Calculated properties

| crystal | space group | case | experimental value | theory | remark | atomic volume [Å3/atom] |
|---|---|---|---|---|---|---|
| hexagonal MoP | - | - | volume 14.35 Å³/atom (diffraction) | revPBE | - | 14.7 |
| stannite Cu$_{2}$MnSnS$_{4}$ | I$\bar{4}$2m | -0.75% biaxial strain in the (100) plane | - | PET-OMat-S (machine-learned potential) | - | 20.5 |
| Lu$_{3}$NiGa$_{5}$ | P$\bar{6}$2m | +1% uniaxial strain along [0001] | - | DFT-PBE | - | 18.6 |
| Co$_{2}$InSb | P2$_{1}$ | at 4 GPa | - | DFT-PBE | - | 15.4 |
| PbV$_{3}$O$_{8}$ | Cmmm | - | - | MACE-MPA-0 (machine-learned potential) | - | 11.3 |
| Na$_{2}$SO | P31m | - | - | SevenNet-0 (machine-learned potential) | - | 18.3 |
| Pb$_{3}$S$_{2}$Se | P$\bar{3}$m1 | +0.75% uniaxial strain along [0001] | - | SevenNet-0 (machine-learned potential) | - | 28.1 |
| berlinite-type GaPO$_{4}$ | - | at 16 GPa | GaPO4 (P3121) at ambient pressure: volume 12.74 Å³/atom (293 K, diffraction) | DFT-PBE | - | 10.5 |
| SnTeO$_{4}$ | Cmmm | - | - | DFT-PBE | - | 13.8 |
| Se | C2/m | - | Se (P21/c): volume 30.13 Å³/atom (diffraction) | DFT (LDA) | - | 22.5 |
| Ni$_{2}$Ga$_{3}$ | P$\bar{3}$m1 | - | volume 13.89 Å³/atom (diffraction) | PET-OMat-S (machine-learned potential) | - | 14.1 |
| MnAuNiIn | F$\bar{4}$3m | - | - | MACE-MPA-0 (machine-learned potential) | - | 16.2 |
| ZrGa2-type TiAl$_{2}$ | - | +1% uniaxial strain along [010] | unstrained TiAl2 (Cmmm): volume 16.09 Å³/atom (diffraction) | PET-OMAD-S (machine-learned potential) | - | 15.6 |
| LaFe4P12 | Im-3 | -2.4% uniaxial strain along [111] | unstrained LaFe4P12 (Im-3): volume 14.13 Å³/atom (diffraction) | PET-OMAD-S (machine-learned potential) | - | 13.5 |
| D019 Fe3Sn | P63/mmc | - | volume 13.98 Å³/atom (diffraction) | DFT-PBE | - | 13.9 |
| W3Mo2 | Fmmm | - | - | PET-OMAD-S (machine-learned potential) | - | 15.6 |
| B$_{2}$NP | P$\bar{6}$m2 | at 2 GPa | - | r2SCAN+D3(BJ) | - | 12.4 |
| zinc-blende GaSb | F$\bar{4}$3m | - | - | DFT-r2SCAN | - | 28.9 |
| KLaTi2O6 | Amm2 | - | - | DFT-r2SCAN | - | 11.9 |
| GeSi$_{3}$ | P3m1 | +0.8% uniaxial strain along [0001] | - | DFT-PBEsol | - | 20.8 |
| TiIr$_{4}$Al | F$\bar{4}$3m | - | - | DFT-r2SCAN | - | 15.8 |
| GeSi2 | P-3m1 | -2.4% biaxial strain in the (0001) plane | - | DFT-r2SCAN | - | 20.2 |
| B2 CuTi | - | - | CuTi (P4/mmm): volume 14.08 Å³/atom (diffraction) | MACE-MPA-0 (machine-learned potential) | - | 14.6 |
| FeIr$_{3}$Sn$_{4}$ | R3 | +0.8% biaxial strain in the (0001) plane | - | DFT-PBEsol | not the ground state | 17.0 |
| ErZnPb | F$\bar{4}$3m | +1.5% biaxial strain in the (001) plane | - | SevenNet-l3i5 (machine-learned potential) | not the ground state | 24.9 |
| CaMnPt$_{6}$Al$_{3}$ | P6$_{3}$/mmc | - | - | DFT-PBE | - | 16.4 |
| Pb$_{4}$ZnSe$_{5}$ | I4/mmm | - | - | PET-OMat-S (machine-learned potential) | - | 28.7 |
| TaNb$_{3}$Sb$_{4}$ | Pmm2 | at 1.5 GPa | - | PET-OMAD-S (machine-learned potential) | - | 20.5 |
| WMoN | R3m | at 4.5 GPa | - | DFT-PBEsol | - | 11.7 |
| HfTi$_{2}$SiO$_{8}$ | Pmmm | at 7.5 GPa | - | SevenNet-0 (machine-learned potential) | - | 10.3 |
| vacancy-ordered double perovskite Cs$_{2}$PtI$_{6}$ | - | +0.8% biaxial strain in the (111) plane | unstrained Cs2PtI6 (Fm-3m): volume 38.59 Å³/atom (diffraction) | SevenNet-0 (machine-learned potential) | - | 45.2 |
| BaNi$_{2}$GeSn | I4mm | - | - | PET-OMat-S (machine-learned potential) | - | 22.2 |